Computed values

B2 YZn (Pm-3m) by PBEsol -> density 5.873 g/cm³, mean distance to the nearest neighbour 3.049 Å, lattice constant a 3.520 Å, mean distance from the Y site to its 8 nearest neighbours 3.049 Å [measured: a = 3.577 Å]
CsTiSSe (Pmm2, #25) by LDA -> density 3.895 g/cm³, mean distance to the nearest neighbour 2.570 Å, lattice constant a 3.916 Å, lattice constant b 4.074 Å, lattice constant c 7.798 Å, mean distance from the Cs site to its 4 nearest neighbours 3.304 Å
InSc<sub>2</sub>AlN<sub>4</sub> (P3m1, #156) by PBE -> density 4.296 g/cm³, mean distance to the nearest neighbour 2.037 Å, lattice constant a 3.443 Å, lattice constant c 10.83 Å, mean distance from the Sc site to its 4 nearest neighbours 2.090 Å
Hf<sub>2</sub>ZrGe<sub>3</sub>N<sub>8</sub> (P1, #1) by PBEsol -> density 7.433 g/cm³, mean distance to the nearest neighbour 1.894 Å, lattice constant a 5.871 Å, lattice constant b 5.882 Å, lattice constant c 5.889 Å, mean distance from the Ge site to its 4 nearest neighbours 1.871 Å